{"formula": "Mg3PSb", "sg": "#156", "case": "at 6 GPa", "xc": "PBEsol", "atomic volume [Å³ per atom]": 20.4}
{"formula": "rhombohedral barium titanate", "case": "+1.6% biaxial strain in the (10-10) plane", "xc": "PBEsol", "theoretical min. direct gap [eV]": 3.136, "lab value": "unstrained BaTiO3 (tetragonal, P4mm): smallest direct gap 3.05 eV (single crystal, 298 K, from k^2 extrapolation, optical absorption edge)"}
{"formula": "GaAl3N4 (gallium aluminum nitride)", "sg": "#8", "case": "Cm order", "xc": "PBEsol", "atomic volume [Å³ per atom]": 10.7}
{"formula": "Hg8Se2Te3S3", "sg": "#6", "xc": "MACE-MPA-0 (machine-learned potential)", "atomic volume [Å³ per atom]": 31.8}
{"formula": "CdHgZnTe3 (cadmium mercury zinc telluride)", "sg": "#44", "xc": "PBEsol", "remark": "without LO-TO splitting", "highest phonon wavenumber at q = 0 (without LO–TO splitting) [cm-1]": 172}
{"formula": "CuPt-ordered InGaP2", "case": "-1.5% biaxial strain in the (0001) plane", "xc": "GFN1-xTB (tight binding)", "strain energy [meV atom⁻¹]": 4.691, "half-trace of the in-plane stress tensor (compression negative) [GPa]": -2.132}
{"formula": "yttrium oxide", "sg": "#191", "case": "started as P321", "xc": "GW (G0W0 from PBE)", "theoretical min. direct gap [eV]": 3.869, "lab value": "Y2O3 (Ia-3): band gap 5.6 eV (approximate value)"}
{"formula": "InTe", "sg": "P63/mmc", "xc": "LDA", "K0 [GPa]": 36, "lab value": "InTe (I4/mcm): bulk modulus 28.7 GPa (high-pressure diffraction)"}
{"formula": "La3Si2N3O4", "sg": "#119", "case": "on the lattice of La3Ti2N3O4", "xc": "r2SCAN", "mean nearest-neighbour (NN) spacing [angstrom]": 2.149, "average of the 5 shortest interatomic distances from the Si site [angstrom]": 1.937}
{"formula": "smithsonite (zinc carbonate)", "sg": "#167", "xc": "HSE06@PBE", "theoretical min. direct gap [eV]": 6.853}
{"formula": "Ta5NbN3", "sg": "Cm", "case": "-1% biaxial strain in the (001) plane", "xc": "r2SCAN", "atomic volume [Å³ per atom]": 13.2}
{"formula": "Y2TaNbO8 (yttrium tantalum niobium oxide)", "sg": "#5", "xc": "SevenNet-l3i5 (machine-learned potential)", "E_form [eV atom⁻¹]": -3.17}
{"formula": "WZr2TaSi4 (tungsten zirconium tantalum silicide)", "sg": "#47", "xc": "PET-OMAD-S (machine-learned potential)", "E_form [eV atom⁻¹]": -0.33}
{"formula": "Sn2Si3Ge5", "sg": "#160", "case": "-1.5% biaxial strain in the (11-20) plane", "xc": "PBE", "strain perpendicular to the (11-20) plane [%]": 0.835}
{"formula": "InGa3Se2S2", "sg": "#156", "case": "+3% biaxial strain in the (0001) plane", "xc": "r2SCAN+D4", "theoretical band-gap energy [eV]": 0.74}
{"formula": "corundum vanadium sesquioxide", "sg": "#167", "xc": "PBEsol", "atomic volume [Å³ per atom]": 9.4, "lab value": "volume 9.88 Å³/atom (diffraction)"}
{"formula": "GaAlSb2 (gallium aluminum antimonide)", "sg": "#115", "case": "-2% biaxial strain in the (001) plane", "xc": "PBE", "atomic volume [Å³ per atom]": 29.5}
{"formula": "WMoO6 (tungsten molybdenum oxide)", "sg": "#51", "xc": "MACE-MPA-0 (machine-learned potential)", "lowest optical-branch frequency at the BZ center (negative for an imaginary mode) [cm-1]": -225.5}
{"formula": "CdPSe3", "case": "2D sheet, +2% biaxial strain in its plane", "xc": "r2SCAN", "remark": "doubtful", "electron affinity [eV]": 4.42}
{"formula": "Cs2NaNiF6 (cesium sodium nickel fluoride)", "sg": "#225", "xc": "PBE", "atomic volume [Å³ per atom]": 17.0}
{"formula": "intermetallic RuIrNi", "sg": "#107", "xc": "LAK", "theoretical band-gap energy [eV]": 0.00}
{"formula": "Ga3AlAs4 (gallium aluminum arsenide)", "sg": "#8", "xc": "GW (G0W0 from PBE)", "theoretical min. direct gap [eV]": 1.567, "lab value": "Ga0.75Al0.25As (alloy, F-43m): band gap 1.81 eV (film, 300 K, direct, reflectivity)"}
{"formula": "anti-NiAs-type niobium nitride", "case": "-3% biaxial strain in the (10-10) plane, other dimensions held", "xc": "revPBE", "D(E) averaged from about 0.2 eV below to about 0.2 eV above EF [states/eV per atom]": 0.189, "Fermi-surface average of vF [10⁵ m/s]": 5.349}
{"formula": "ZrPdTe2S2", "sg": "#10", "xc": "r2SCAN", "unit cell dimension a [angstrom]": 6.142, "unit cell dimension b [angstrom]": 3.729, "lattice parameter c [angstrom]": 6.341, "mass density [g/cc]": 5.914, "mean nearest-neighbour (NN) spacing [angstrom]": 2.605, "∠(a, c) of the conventional cell [degrees]": 91.65}